Simulation summary

formula	space group	case	theory	remark	result	experiment
CaCu4In2Sn intermetallic	R-3m, rhombohedral	same cell size and shape as CaPd4In2Sn	optB88-vdW	-	calculated band gap Eg 0.0 eV	-
VPd2 intermetallic	Immm, orthorhombic	(010)-plane biaxial strain: -1%	DFT-HSE06	-	density of electronic states g(E) within roughly 0.2 eV on either side of the Fermi level 0.603 states/eV per atom; mean Fermi speed 5.577 10⁵ m/s; strain energy 1.818 meV per atom; half-trace of the in-plane stress tensor (compression negative) -2.123 GPa	-
Cd2SnO4 (cadmium tin oxide)	Pbam, orthorhombic	-	DFT (LDA)	doubtful: it includes the strain energy of another functional's geometry	ΔEf -1.7 eV atom⁻¹	-
ordered Hf0.5Ti0.5Au	C2/m, monoclinic	+3.6% uniaxial deformation along [100]	DFT (LDA)	-	density of electronic states g(E) within roughly 0.2 eV on either side of the Fermi level 1.001 states/eV per atom; spin polarization ratio near the Fermi energy 17.50 %; highest spin magnetic moment among all atomic sites 0.779 Bohr magnetons	-
ScFeGe (scandium iron germanide)	I4/mmm, tetragonal	AFM stacking of FM (100) layers	AM05	-	density of electronic states g(E) within roughly 0.4 eV on either side of the Fermi level 0.632 states/eV per atom; highest spin magnetic moment among all atomic sites 0.000 Bohr magnetons	ScFeGe (P-62m): ordered moment 0.53 μB (for Fe, at 4 K, by neutron diffraction, on a single crystal)
NdS3 (neodymium sulfide)	Cmcm, orthorhombic	-	rev-vdW-DF2	-	density 4.889 g cm⁻³; average nearest-neighbor distance ⟨dNN⟩ 2.715 Å; unit cell dimension a 3.751 Å; unit-cell parameter b 23.22 Å; cell parameter along the c axis 3.751 Å; mean first-shell distance at the S site 2.769 Å	-
Sc3CoGa intermetallic	P6_3/mmc, hexagonal	-	MACE-MPA-0 (machine-learned potential)	-	softest optical mode frequency at q = 0 (negative if unstable) -82.89 cm-1	-
ordered Pt3In0.5Al0.25Ga0.25	I4/mmm, tetragonal	-	TM	doubtful: it includes the strain energy of another functional's geometry	ΔEf -0.5 eV atom⁻¹	-
Hf4MoGa	P4/mcc	-	DFT-r2SCAN	-	bulk modulus K 129 GPa	-
CO2	Cmce, orthorhombic	at 2 GPa	r²SCAN+rVV10	-	distance from C to its farthest first-shell neighbor 1.159 Å	-
PdGe2 (palladium germanide)	C2/m, monoclinic	-	DFT-PBEsol	-	density of electronic states g(E) within roughly 0.2 eV on either side of the Fermi level 0.346 states/eV per atom	-
RuCo2NiSi2	P3m1	-	DFT (LDA)	-	elastic stiffness constant C13 161.6 GPa; elastic stiffness constant C33 438.5 GPa; elastic stiffness constant C44 71.64 GPa; highest spin magnetic moment among all atomic sites 0.246 Bohr magnetons; νH 0.395; polycrystalline longitudinal sound velocity 6.351 km s⁻¹	-
PdCu4Ni2 intermetallic	P-1, triclinic	-	PBEsol+DMFT	-	largest lasting magnetic moment of any d shell in the paramagnetic regime 0.293 Bohr magnetons; highest instantaneous on-site magnetic moment of the d electrons 0.998 Bohr magnetons; quasiparticle mass enhancement 1.908	-
LuGa3C3 (lutetium gallium carbide)	Cc, monoclinic	-	SevenNet-l3i5 (machine-learned potential)	-	volume 13 A^3/atom	-
YSc2S3 (yttrium scandium sulfide)	P-3m1, trigonal	-3% uniaxial deformation along [11-20]	MACE-MPA-0 (machine-learned potential)	-	strain energy 5.946 meV per atom; σ_uniaxial (tensile > 0) -3.467 GPa	-
Ba2SrCl6	P-62m	-	AM05	-	harmonic average of the effective mass of holes over crystal directions 1.239 m_0	-
LiCaFeO3	C2	-	r²SCAN0	-	calculated band gap Eg 4.9 eV	-
CaRuO4 (calcium ruthenium oxide)	I4_1/amd, tetragonal	(001)-plane biaxial strain: -2%	DFT-HSE06	-	calculated direct band gap 2.523 eV; highest spin magnetic moment among all atomic sites 0.790 Bohr magnetons	-
Gd2Fe2O3Se2	I4/mmm	-	PBEsol+DMFT	4f levels left out	calculated band gap Eg 1.8 eV	-
Ag4Pb intermetallic	R-3m, rhombohedral	-	DFT-HSE06	-	volume 21 A^3/atom	-
Fe3Au5CoNi intermetallic	Pm, monoclinic	-	TM	doubtful: it includes the strain energy of another functional's geometry	ΔEf 0.2 eV atom⁻¹	-
Sc2AsTe	R-3m, rhombohedral	+1% uniaxial deformation along [11-20]	CHGNet 0.3.0 (machine-learned potential)	-	strain energy 0.271 meV per atom; σ_uniaxial (tensile > 0) 0.357 GPa	-
C6H3Cl2NO2	P2_1/m, monoclinic	at 2 GPa	HSE06+D3(BJ)	-	calculated band gap Eg 3.1 eV	-
Ti2Ru2Co2ZnAl	P-4m2, tetragonal	-	DFT-PBEsol	-	ΔEf -0.5 eV atom⁻¹	-